DFT results

vdW-DF-cx gives LiW6Se8 (R-3) an average volume per atom of 20 A^3/atom.
DFT-r2SCAN predicts that AlSb (R-3m) (at 4 GPa) (remark: without LO-TO splitting) has a highest optical phonon frequency at Γ of 206 cm-1. In experiments on AlSb (F-43m) at ambient pressure, the highest zone-centre phonon is 319 cm⁻¹ (infrared reststrahlen reflectivity).
DFT-PBEsol gives rock-salt quicklime an εs of 15. In experiments on CaO (Fm-3m), the static permittivity is 11.1 (infrared dielectric response).
DFT-PBE gives a sheet of O4PbSn3 (+1.6% uniaxial strain in its plane, at right angles to a shortest lattice vector) (remark: doubtful) an ionization potential of 5.3 eV.
PET-OMat-S (machine-learned potential) gives NiPdSe2Te2 (P2/m) a polycrystalline shear modulus in the Voigt-Reuss-Hill approximation of 20.41 GPa and an isotropic Young's modulus in the Voigt–Reuss–Hill (VRH) scheme of 53.92 GPa.
WC predicts that lonsdaleite germanium (+2.4% biaxial strain in the (0001) plane) has a computed band gap of 0.0 eV.
DFT (LDA) gives tantala (C2/m) an electron effective mass m* of 0.43 mₑ.
WC predicts that HfSi2Ti (Cmmm) (remark: doubtful) has a mean Fermi speed of 3.756 10⁵ m/s.
revPBE predicts that CoCuMnPt (Pmmm) has a net spin moment of 1.3 μ_B/atom.
PW91 gives lithium hexafluorostannate (P-31m) (-0.5% uniaxial strain along [11-20]) an energy relative to the unstrained structure of 0.060 meV atom⁻¹ and a uniaxial stress (tension positive) of -0.330 GPa.
AM05 predicts that silver indium telluride (R3m) (-2.4% biaxial strain in the (11-20) plane) has a D(E) averaged from about 0.2 eV below to about 0.2 eV above EF of 0.435 states/eV per atom, a mean Fermi speed of 6.257 10⁵ m/s, an energy relative to the unstrained structure of 5.165 meV atom⁻¹ and an avg. in-plane stress (+ = tension) of -1.425 GPa.
DFT-r2SCAN gives CuZr (Pm-3m) (+1.6% uniaxial strain along [110]) (remark: doubtful) a net spin moment of 0.0 μ_B/atom.
DFT-PBEsol predicts that PdAg2ZnAl4 (Amm2) (+1.6% biaxial strain in the (010) plane, other dimensions held) has a mean distance to the closest neighbouring atom of 2.662 Å, a minimum distance from Ag to its nearest neighbors of 2.810 Å and a longest Ag–neighbour distance in the first coordination sphere of 3.029 Å.
DFT-PBEsol predicts that α-gallium nitride (+1% biaxial strain in the (0001) plane) (remark: without LO-TO splitting) has a highest optical phonon frequency at Γ of 669 cm-1. In experiments on unstrained GaN (P63mc), the highest zone-centre phonon is 692 cm⁻¹ (300 K, inelastic x-ray scattering).
rVV10 gives CPbSiTe (R3m) (remark: without LO-TO splitting) a highest optical phonon frequency at Γ of 886 cm-1.
SevenNet-0 (machine-learned potential) predicts that InN2Sc (P4/mmm) (at 3 GPa) (remark: without LO-TO splitting) has a highest optical phonon frequency at Γ of 455 cm-1.
DFT (LDA) predicts that AsNb4P3 (P1) has an energy per atom referenced to the C2 atomic arrangement of -3.764 meV atom⁻¹.
vdW-DF-cx predicts that hafnium carbide (Fm-3m) (on the lattice of TaC) has a D(E) averaged from about 0.2 eV below to about 0.2 eV above EF of 0.135 states/eV per atom.
MACE-MPA-0+D3(BJ) (machine-learned potential) gives As4In5Sb (R3m) an average volume per atom of 30 A^3/atom.
DFT-r2SCAN predicts that Al3Fe2LiO8 (R3m) has a net spin moment of 0.0 μ_B/atom.
r²SCAN+D3(BJ)-ATM predicts that MgO2Zn (P-3m1) (-1.2% uniaxial strain along [11-20]) has a direction-averaged hole mass mh (harmonic mean) of 1.296 mₑ, an energy relative to the unstrained structure of 1.195 meV atom⁻¹ and a uniaxial stress (tension positive) of -3.405 GPa.
DFT-PBE gives AsMoSi (P4/nmm) an average volume per atom of 16 A^3/atom.
PET-MAD-S 1.6 (machine-learned potential) gives α′-Ag3In (Pm-3m) an average volume per atom of 18 A^3/atom. In the lab, it shows a volume of 17.79 Å³/atom (diffraction).
DFT-PBEsol predicts that copper antimony disulfide (Pnma) (-0.5% uniaxial strain along [001]) has a computed Eg^dir of 0.914 eV. When unstrained CuSbS2 (Pnma) is measured, the smallest direct gap is 1.45 eV (powder, diffuse reflectance).